Simulation summary

| Compound | Space group | Case | Theory | Remark | Result | expt. |
|---|---|---|---|---|---|---|
| AgZnSO$_{4}$F | No. 15 | - | CAM-B3LYP | - | average volume per atom 12.4 Å^3/atom | - |
| HfTaPtSe$_{6}$ | No. 156 | - | mBEEF | - | density of states within about 0.2 eV of the Fermi energy 0.275 states/eV per atom | - |
| GaAlBSb3 | Cm | - | DFT-PBEsol | - | average volume per atom 25.1 Å^3/atom | - |
| BaMgOS | No. 186 | - | DFT-PBEsol | - | compression modulus 59 GPa | - |
| TiRh | No. 65 | - | DFT-PBEsol | - | ΔH$_{f}$ -0.76 eV atom⁻¹ | TiRh (phase not stated): formation enthalpy = -143 kJ/mol, or -0.741 eV/atom (calorimetry at 1400 K, high-temperature mixing calorimetry) |
| ZrRuN | P4/nmm | - | SCAN | - | ΔH$_{f}$ -1.17 eV atom⁻¹ | - |
| Al$_{5}$P$_{4}$Sb | No. 8 | using the Ga$_{5}$P$_{4}$Sb cell parameters | DFT-PBEsol | without LO-TO splitting | top zone-centre optical mode 440 1/cm | - |
| CuSn$_{3}$O$_{4}$ | No. 38 | using the CdSn$_{3}$O$_{4}$ cell parameters | PBEsol+DMFT | - | largest screened d-shell local moment in the paramagnetic phase 0.833 μB; instantaneous d-shell moment (maximum over sites) 0.937 μB | - |
| RbBrF$_{2}$ | No. 166 | under biaxial strain of -0.75% in the (0001) plane | HISS | - | lowest zone-center optical phonon frequency (negative if imaginary) 72.07 1/cm | - |
| chalcopyrite CuInS2 | I-42d | +3% biaxial strain in the (001) plane, other dimensions held | r²SCAN+D3(BJ) | - | computed band gap 0.25 eV | unstrained CuInS2 (I-42d): band gap = 1.5 eV (optical absorption and thermoreflectance) |
| RhPt$_{4}$Au$_{4}$ | No. 139 | - | DFT (r2SCAN) | - | density of states within about 0.4 eV of the Fermi energy 1.073 states/eV per atom; frequency of the highest optical mode at Γ in the computed cell 173.7 1/cm; ΔE$_{mix}$ vs. I4/mmm Pt$_{5}$Au$_{4}$ and I4/mmm Rh$_{5}$Au$_{4}$ 2.642 meV/atom | - |
| Sc$_{2}$NbZn | No. 123 | under biaxial strain of -1.2% in the (100) plane | DFT-PBEsol | - | average volume per atom 18.6 Å^3/atom | - |
| CaPd$_{2}$P$_{2}$ | No. 123 | - | HSE03+SOC | - | average volume per atom 16.9 Å^3/atom | - |
| C15 NbCr2 | Fd-3m | - | DFT (r2SCAN) | - | ΔH$_{f}$ 0.15 eV atom⁻¹ | formation enthalpy = -8.701 kJ/mol, or -0.03006 eV/atom (drop solution calorimetry) |
| Na$_{4}$GaBr$_{5}$ | No. 87 | - | DFT-PBEsol | - | average volume per atom 26.8 Å^3/atom | - |
| CuAuSn | F-43m | - | hybrid DFT (HSE06) | - | elastic tensor component C$_{44}$ 8.00 GPa; Poisson's ratio (Voigt–Reuss–Hill average) 0.483 | - |
| ScGaAl2N4 | Pmm2 | -1% biaxial strain in the (001) plane | PET-OMAD-S (machine-learned potential) | - | elastic strain energy 1.489 meV/atom; mean biaxial stress (tension positive) -2.129 GPa | - |
| Sr$_{2}$CuPdAl$_{6}$ | No. 38 | - | SCAN+rVV10 | - | density of states within about 0.4 eV of the Fermi energy 0.393 states/eV per atom; ΔE$_{mix}$ vs. I4mm SrPdAl$_{3}$ and I4mm SrCuAl$_{3}$ -0.649 meV/atom | - |
| Nb$_{3}$VSn$_{2}$ | No. 38 | - | DFT (r2SCAN) | - | density of states within about 0.2 eV of the Fermi energy 0.478 states/eV per atom | - |
| YZrIr$_{2}$Al | No. 119 | - | HSEsol | - | average volume per atom 19.4 Å^3/atom | - |
| MgSe2 | C2/m | - | HSE03 | - | average volume per atom 24.7 Å^3/atom | - |
| chalcopyrite AgGaS2 | I-42d | - | DFT (r2SCAN) | - | calculated density 4.668 g cm⁻³; avg. NN distance r$_{NN}$ 2.354 Å; unit-cell parameter a 5.749 Å; lattice parameter c 10.41 Å; Ga-site bond length averaged over the 4 nearest neighbours 2.287 Å | density = 4.69 g/cm³ (single crystal, 298 K, X-ray diffraction), a = 5.755, c = 10.28 Å (chalcopyrite, 298 K) |
| HfW4VN6 | P3m1 | - | DFT (LDA) | not the ground state; doubtful: it includes the strain energy of another functional's geometry | ΔH$_{f}$ -0.72 eV atom⁻¹ | - |
| GaAl$_{4}$P$_{4}$Sb | No. 160 | - | DFT-PBEsol | - | elastic tensor component C$_{33}$ 153.3 GPa; elastic tensor component C$_{44}$ 34.74 GPa; Poisson's ratio (Voigt–Reuss–Hill average) 0.280; hardness (Vickers, empirical estimate) 5.931 GPa; v$_{L}$ (polycrystal) 6.329 km s⁻¹; polycrystalline shear wave velocity 3.501 km s⁻¹ | - |